Computed values

Experimentally, MoVFeO7 (P-1) has a volume of 14.30 Å³/atom (153 K, diffraction). When MoVFeO7 (R3, #146) is calculated with PBE+U, the volume is 18.9 Å³ per atom.
We ran r2SCAN on ScCuBeP2 (P3m1) and found that its volume is 14.9 Å³ per atom.
We ran r2SCAN+rVV10 on Ga2BaGe2O8 (P21/c, #14) and found that its formation energy is -2.25 eV per atom.
We ran HSE06 on WZnBa2O6 (P63mc, #186) and found that its computed least direct gap is 4.74 eV.
When Cu2SnBr6 (P-1) is calculated with r2SCAN+rVV10, the volume is 26.6 Å³ per atom.
When NiAg2Cl6 (C2/m, #12) is calculated with r2SCAN+rVV10, the largest atomic moment is 1.60 μB, the magnetisation is 0.00 T and the lead of parallel spins over the best other order is -10 meV per magnetic atom.
When FeO (R-3m) is measured, the volume is 10.04 Å³/atom (12 K, diffraction). We ran r2SCAN on FeO (P42/mmc) and found that its volume is 11.5 Å³ per atom.
When W5Ta4Na2H10 (I4/mmm, #139) is calculated with r2SCAN, the volume is 11.2 Å³ per atom.
When Nb2Zr5O12 (Imm2, #44) is calculated with r2SCAN, the volume is 13.2 Å³ per atom.
When TlFeP2O8 (C2/m, #12) is calculated with r2SCAN+U, the formation energy is -2.04 eV per atom.
When LuB2C2 (Pbam, #55) (spin-restricted) is calculated with r2SCAN, the formation energy is -0.51 eV per atom.
We ran r2SCAN on SrTcO3 (I4/mcm) and found that its volume is 12.4 Å³ per atom.
We ran HSE06 on Be4CaBaN4 (P4/mcc, #124) and found that its computed least direct gap is 3.00 eV.
We ran r2SCAN+rVV10 on FeMnCsTe3 (C2221, #20) and found that its volume is 34.1 Å³ per atom.
When Mo2MgO4 (Fd-3m, #227) is calculated with r2SCAN+U, the volume is 12.1 Å³ per atom.
When chalcopyrite-type LiPN2 is calculated with r2SCAN, the computed least direct gap is 5.24 eV.